Simulation summary

Q: What does HSEsol give for ordered Sc0.4Ga0.4Al0.2N in I-4m2?
A: The computed band gap is 3.40 eV.

Q: What does GGA-PBEsol give for MnCdS2 in P-3m1 (remark: not the ground state)?
A: The formation energy is -0.44 eV per atom.

Task: estimate the GGA-PBEsol result for Zn2Mn2N in Cmmm (keeping the Mn2Co2N lattice).
Answer: net magnetic moment 0.73 μB per atom

Q: What does PET-OMat-S (machine-learned potential) give for ordered Cd0.5Hg0.5S0.5Se0.5 in P3m1 (+0.75% uniaxial deformation along [11-20])?
A: The energy relative to the unstrained cell is 0.216 meV/atom and the uniaxial stress, positive in tension is 0.325 GPa.

Task: estimate the PET-OMat-S (machine-learned potential) result for GaBaGeH in P3m1 (biaxially strained by +3% in the (11-20) plane) (remark: without LO-TO splitting).
Answer: highest zone-center phonon frequency 1087 cm⁻¹

Q: What does BLYP give for ordered Zr0.5Ti0.5CoP in P-4m2?
A: The computed band gap is 1.13 eV.

Task: estimate the r²SCAN result for chalcopyrite AgInS2 in I-42d (-2% biaxial strain in the (110) plane) (remark: without LO-TO splitting).
Answer: highest zone-center phonon frequency 330 cm⁻¹

Task: estimate the GGA-PBE result for Ta3W2C5 in I4/mmm (-0.8% biaxial strain in the (001) plane).
Answer: lattice constant a 3.112 Å, lattice constant c 22.31 Å, density 14.92 g/cm³, mean distance to the nearest neighbour 2.200 Å, shortest distance from W to its first shell of neighbours 2.201 Å and longest distance from W to its first shell of neighbours 2.247 Å

Task: estimate the PET-OMat-S (machine-learned potential) result for WTaC2 in P4/mmm (keeping the TaNbC2 lattice).
Answer: bulk modulus 273 GPa

Task: estimate the PET-OMat-S (machine-learned potential) result for Al5NbTi2 in Pmm2.
Answer: formation energy -0.40 eV per atom

Q: What does GGA-PBEsol give for RuMo in P-6m2?
A: The lattice constant a is 2.738 Å, the lattice constant c is 4.399 Å, the density is 11.46 g/cm³ and the mean distance to the nearest neighbour is 2.709 Å.

Task: estimate the GGA-PBEsol result for Zr3SiO8 in Amm2 (on the lattice of Zr3TiO8) (remark: doubtful).
Answer: mean electron effective mass 1.15 electron masses

Q: What does GGA-PBEsol give for a 2D sheet of GeS (ε_biax = +0.5% in plane)?
A: The energy relative to the unstrained cell is 0.393 meV/atom and the mean in-plane stress, positive in tension is 0.338 N/m.

Q: What does SevenNet-0 (machine-learned potential) give for ScAlO3 in R3c (-1.5% biaxial strain in the (0001) plane)?
A: The energy relative to the unstrained cell is 6.078 meV/atom and the mean in-plane stress, positive in tension is -6.538 GPa.

Task: estimate the rigid-ion Morse (force field) result for ScLiO2 in P4_12_12.
Answer: lowest optical phonon at the zone centre (negative if imaginary) 45.87 cm⁻¹

Q: What does GGA-PBEsol give for tetragonal Ru2Sr3O7?
A: The density of states within about 0.4 eV of the Fermi level is 0.484 states/eV per atom, the spin polarisation near the Fermi level is -14.35 % and the largest spin moment on one atom is 1.134 μB.

Q: What does RPBE give for Bi2PdPtY2 in R3m?
A: The formation energy is -0.98 eV per atom.

Q: What does HSE06@PBE give for Hf2PbBaO6 in P4/mmm (biaxially strained by -0.8% in the (001) plane)?
A: The computed band gap is 4.66 eV.

Task: estimate the DFT-LDA result for gamma-TiCu in P4/nmm (at 6 GPa).
Answer: volume 13.0 Å³ per atom
In experiments on TiCu (P4/nmm) at ambient pressure, the volume is 14.22 Å³/atom (diffraction).

Task: estimate the GGA-PBEsol result for a 2D sheet of PtSnS4.
Answer: ionization potential 6.25 eV

Q: What does r²SCAN+rVV10 give for hcp Li (-2% uniaxial deformation along [11-20])?
A: The density of states within about 0.2 eV of the Fermi level is 0.453 states/eV per atom, the mean Fermi velocity is 8.458 10⁵ m/s, the energy relative to the unstrained cell is 0.238 meV/atom and the uniaxial stress, positive in tension is -0.201 GPa.

Q: What does GGA-PBE give for PbOsPAs in P3m1?
A: The density of states within about 0.2 eV of the Fermi level is 0.665 states/eV per atom, the mean Fermi velocity is 4.365 10⁵ m/s, the elastic constant C11 is 70.94 GPa, the elastic constant C12 is 68.11 GPa, the elastic constant C13 is 16.97 GPa and the elastic constant C33 is 35.02 GPa.

Q: What does revPBE give for ZrCoP2 in P4/nmm?
A: The density of states within about 0.2 eV of the Fermi level is 0.632 states/eV per atom.

Q: What does r²SCAN give for AuPdZn2 in Fm-3m?
A: The computed band gap is 0.00 eV.

Task: estimate the GGA-PBEsol result for ordered CoGa0.5Al0.5 in P4/mmm (biaxially strained by +1.6% in the (100) plane).
Answer: density of states within about 0.2 eV of the Fermi level 0.540 states/eV per atom, mean Fermi velocity 2.583 10⁵ m/s, energy relative to the unstrained cell 4.998 meV/atom and mean in-plane stress, positive in tension 4.257 GPa

Q: What does r²SCAN give for MoHfCN in P3m1 (remark: doubtful)?
A: The lattice constant c is 5.511 Å and the mean distance from the Hf site to its 6 nearest neighbours is 2.270 Å.

Q: What does rev-vdW-DF2 give for NiPS3 in C2/m (biaxially strained by +0.5% in the (001) plane)?
A: The volume is 18.2 Å³ per atom.

Task: estimate the GGA-PBE result for 2H-CuYO2 (P = 9 GPa).
Answer: change in volume -6.679 %

Q: What does DFT-LDA give for C49 HfSi2?
A: The formation energy is -0.67 eV per atom.

Task: estimate the PET-OMat-S (machine-learned potential) result for ordered Mg0.5Hg0.5O in Cm.
Answer: volume 15.0 Å³ per atom

Task: estimate the GGA-PBE result for Al3Cu2Pt in P4/mmm.
Answer: density of states within about 0.2 eV of the Fermi level 0.277 states/eV per atom

Q: What does GGA-PBEsol give for ordered Ga0.5Al1.5O3 in Pm (biaxially strained by +0.8% in the (001) plane)?
A: The volume is 9.6 Å³ per atom.